Simulation summary

crystal  space group  case  measured  functional  remark  atomic volume [A^3/atom]
Ga5InP2Sb4  P3m1  -  -  DFT-PBEsol  -  26.6
Ag3NiPt4  P3m1  -  -  MACE-MPA-0 (machine-learned potential)  -  15.9
CoPd2Si4Zr  Pm  -  -  MACE-MPA-0 (machine-learned potential)  doubtful: it relaxed to a cell whose proportions differ from the given one's by over 8%  14.8
HfZrTi2Pd4Cu4Ga4  I-42m  -  -  PET-MAD-S 1.6 (machine-learned potential)  -  14.9
BaCoGe2Pb  I4mm  -  -  DFT (LDA)  -  21.2
Ag2Au3Cu  P3m1  -  -  DFT-r2SCAN  -  16.6
AlAsS2  P2/c  pressurized to 1.5 GPa  -  DFT-r2SCAN  -  19.1
Br3CF3Ge  C2/m  pressurized to 3 GPa  -  r2SCAN+rVV10  -  19.8
Sc3BiO  Pm-3m  -  -  DFT-HSE06  -  18.0
germanous oxide  Cmce  -  -  MACE-MPA-0 (machine-learned potential)  -  15.7
CrIr7  Fm-3m  -1.5% biaxial strain in the (111) plane  -  DFT-PBEsol  -  13.5
Co4GeSi  Pmc21  -  -  MACE-MPA-0 (machine-learned potential)  -  11.1
Ag2FeGeSe4  Pmn21  -  -  DFT-HSE06  not the ground state  25.3
cubic antiperovskite Ba3OSn  -  +1.5% axial strain in the [001] direction  unstrained Ba3OSn (Pm-3m): volume 32.34 Å³/atom (diffraction)  MACE-MPA-0 (machine-learned potential)  -  33.4
Ba2CoMg4Pt  Pm  -  -  MACE-MPA-0 (machine-learned potential)  -  26.9
AlRbS2  P42/m  -  -  PET-OMat-S+D3(BJ) (machine-learned potential)  -  36.8
HfMoNb  I4mm  -  -  DFT-r2SCAN  -  18.3
KLaTi2O6  C2/m  -  -  SevenNet-l3i5+D3(BJ) (machine-learned potential)  -  17.0
cubic tricopper nitride  -  -  volume 13.87 Å³/atom (diffraction)  DFT-HSE06  -  13.9
IrTe3Y4  Cmmm  -  -  DFT (LDA)  -  26.8
C2NbTa  P-3m1  pressurized to 12 GPa  -  DFT-r2SCAN  -  12.6
AgAl6Sn  P4/mmm  -  -  GAM  -  17.0
CuTa  P4/nmm  -  -  DFT (LDA)  -  14.1
C2H4N2S2  P21/c  pressurized to 4 GPa  -  vdW-DF2  -  11.0
Ni2CuSn  Fm-3m  -  volume 13.05 Å³/atom (diffraction)  AM05  -  12.9
MoNbNiPt  Pmmm  -  -  DFT-r2SCAN  -  14.6
PtNb2Te6  C2/m  -  -  rev-vdW-DF2  -  26.3
As2CK2  C2/m  -  -  DFT-PBEsol  -  30.1
Na6S4Sn  P63mc  -  -  PET-OMat-S (machine-learned potential)  -  25.4
CeFeGe2  Cmcm  -  -  r2SCAN+rVV10  -  18.0
CePtSi  I41md  -  -  OFR2  -  20.4
RuSiZr  P4/nmm  -  RuSiZr (P-62m): volume 15.78 Å³/atom (diffraction)  DFT (LDA)  -  16.3